Computed values

[hybrid DFT (HSE06)] PdAuAl₄ intermetallic, (101) slab, about 14 Å thick ({111} on the underlying cubic axes), with Sn for the outermost Al: calculated E_g = 0.00 eV
[hybrid DFT (HSE06)] Ag4Cu (I4/m), (110) surface, 13.4 Å film: calculated E_g = 0.00 eV
[HSE06+D3(BJ)] hafnium zirconium titanium telluride (HfZrTi₂Te₈) (C2/m): calculated E_g = 0.00 eV
[hybrid DFT (HSE06)] Mg₆CuZn intermetallic (I4/mmm), (1 0 0)-oriented surface, 8.8 Å film: calculated E_g = 0.00 eV
[HISS] francium lutetium sulfide (FrLuS₂), (112̄0) slab, about 8 Å thick (on the ordered crystal's own axes), with Cs for the outermost Fr: calculated E_g = 3.69 eV
[HISS] potassium tin telluride (K₂Sn₃Te₅) (C2/m), (0 1 0)-oriented surface, 9.0 Å film: calculated E_g = 0.60 eV
[hybrid DFT (HSE06)] Fe₅Co₄Pd intermetallic (P4/m), (1 0 1)-oriented surface, 10.4 Å film: calculated E_g = 0.00 eV
[DFT (r2SCAN)] ZnTa2O6 (Imm2), (100) surface, 11.3 Å film: calculated E_g = 4.01 eV [measured: bulk ZnTa2O6 (Pbcn): band gap = 4.36 eV]
[r²SCAN+D3(BJ)] gallium (Cmcm), (0 1 0)-oriented surface, 8.0 Å film: calculated E_g = 0.00 eV [measured: bulk Ga (phase not stated): band gap = 0 eV (a metal, no gap)]
[BEEF-vdW] manganese cobalt iridium silicide (Mn₃CoIr₂Si₆) (C2/m): calculated E_g = 0.00 eV
[HSE03] cesium copper antimonide (Cs₅CuSb₂) (R3̄m), (112̄0)-oriented surface, 15.9 Å film: calculated E_g = 0.51 eV
[hybrid DFT (HSE06)] VGeSb, (100) film, about 7 Å thick (on the ordered crystal's own axes): calculated E_g = 0.00 eV
[r²SCAN+SOC] BaMg₂Au intermetallic (Cmcm), (0 0 1)-oriented surface, 8.4 Å film: calculated E_g = 0.00 eV
[hybrid DFT (HSE06)] β-silver molybdate: calculated E_g = 3.65 eV [measured: optical gap = 3.38 eV (the highest of five samples, the lowest being 3.30 eV, at an unstated temperature, by diffuse reflectance, on a powder)]
[DFT (LDA)] nickel bismuthide (Cmcm), (1 0 0)-oriented surface, 9.2 Å film: calculated E_g = 0.00 eV [measured: bulk NiBi (B8_1, P63/mmc): band gap = 0 eV (a metal, no gap)]
[hybrid DFT (HSE06)] NbW2Mo (Immm), (010) surface, 9.0 Å film: calculated E_g = 0.00 eV
[hybrid DFT (HSE06)] Mg2ZnS2Se (Cmc21), (110) surface, 6.0 Å film: calculated E_g = 4.00 eV
[r²SCAN+rVV10] cobalt nickel arsenide (CoNiAs) (Pnma), (0 1 0)-oriented surface, 5.2 Å film: calculated E_g = 0.00 eV
[DFT-PBEsol] CoNi₂Al₂ intermetallic (I4/mmm): calculated E_g = 0.00 eV
[hybrid DFT (HSE06)] Zn4S3Se (Cm): calculated E_g = 2.83 eV
[PBEsol+DMFT] Nb₇Mn₆ intermetallic (R3̄m), (101̄1)-oriented surface, 4.2 Å film: calculated E_g = 0.00 eV
[DFT-PBEsol] RuRh₄ intermetallic (R3̄m), (101̄1)-oriented surface, 4.6 Å film: calculated E_g = 0.00 eV
[HSE06+D3] ScSeCl (Pmmn), sheet, 2 layers: calculated E_g = 2.41 eV
[hybrid DFT (HSE06)] titanium gallium germanide (Ti₂GaGe₃), (010) slab, about 11 Å thick (on the ordered crystal's own axes), with Nb for the outermost Ti: calculated E_g = 0.00 eV